Formula; Space group; System; Theory; Remark; Result; observed
CdGeIn2O6; R3, no. 146; -; DFT (r2SCAN); without LO-TO splitting; highest optical phonon frequency at Γ 650 cm⁻¹; -
CsRb2KH4; P4/mmm; -4.5% biaxial strain in the (001) plane, other dimensions held; N12; -; "total energy per atom referenced to zero strain 13.17 meV/atom; avg. in-plane stress (+ = tension) -1.727 GPa"; -
In8P5Sb3; Pm, no. 6; -; PET-OMAD-S (machine-learned potential); -; lowest q = 0 optical phonon frequency ν_opt (minus sign if imaginary) 23.86 cm⁻¹; -
FeRh2Sc3; P4/mmm, no. 123; -; PET-OMat-S (machine-learned potential); without LO-TO splitting; highest optical phonon frequency at Γ 283 cm⁻¹; -
Pb4SSe2Te; P2/m, no. 10; -; PET-MAD-S 1.6 (machine-learned potential); without LO-TO splitting; highest optical phonon frequency at Γ 156 cm⁻¹; -
Ba2GaTaO6; Fm-3m; -; DFT (r2SCAN); without LO-TO splitting; highest optical phonon frequency at Γ 789 cm⁻¹; -
Pb2SeTe; Pmm2, no. 25; +0.8% [010] uniaxial strain; DFT (LDA); -; "total energy per atom referenced to zero strain 0.768 meV/atom; stress along the uniaxial loading direction (positive for tension) 1.020 GPa"; -
Sc2CH2; P-3m1, no. 164; (0001) in-plane biaxial strain of -0.5%; hybrid DFT (HSE06); -; lowest q = 0 optical phonon frequency ν_opt (minus sign if imaginary) 220.1 cm⁻¹; -
barium molybdate; Cmcm, no. 63; -; evGW@r²SCAN; -; calculated Eg 7.44 eV; BaMoO4 (I41/a): band gap = 4.43 eV (Urbach fit of absorption edge)
TiAl3-type Pd3Ta; -; -; v2-sregTM; -; calculated Eg 0.00 eV; -
Fe8SbAs2P; Imm2; -; DFT (PBEsol); -; V/N 12.6 Å^3/atom; -
BNbSe; R-3m, no. 166; +1.5% [1-100] uniaxial strain; r²SCAN+D3(BJ); -; lowest q = 0 optical phonon frequency ν_opt (minus sign if imaginary) 102.2 cm⁻¹; -